formula	symmetry	case	theory	result	observed
Gd2BiO2	I4/mmm	+2% biaxial strain in the (001) plane	GGA-PBEsol	unit-cell parameter a 3.948 angstrom; lattice constant c 13.30 angstrom; volumetric mass density 8.898 g/cm3; average distance from each atom to its closest neighbor 2.521 angstrom; shortest bond length from Gd to its first coordination sphere 2.258 angstrom; maximum first-shell bond length around gadolinium 2.258 angstrom	unstrained Gd2BiO2 (I4/mmm): a = 3.918 Å (powder)
orthorhombic WMoIrPt intermetallic	Pmmm	-	MS2	electronic DOS in a window of about ±0.2 eV centered on the Fermi energy 0.570 states/eV per atom; average v_F 5.020 10⁵ m/s	-
ZnCdAt4	P2221	-	HSEsol	calculated E_g^dir 2.591 eV	-
rhombohedral ordered AlP0.5Sb0.5	R3m	-	GGA-PBEsol	lowest zone-center optical phonon frequency (negative if imaginary) 69.22 cm-1; mean κ_lat (T = 300 K) 29.05 W m⁻¹ K⁻¹; lattice thermal conductivity perpendicular to the c axis at 300 K 32.08 W m⁻¹ K⁻¹; c-axis lattice thermal conductivity at 300 K 22.99 W m⁻¹ K⁻¹; direction-averaged lattice contribution to the thermal conductivity at 300 K with every element isotopically pure 29.55 W m⁻¹ K⁻¹	-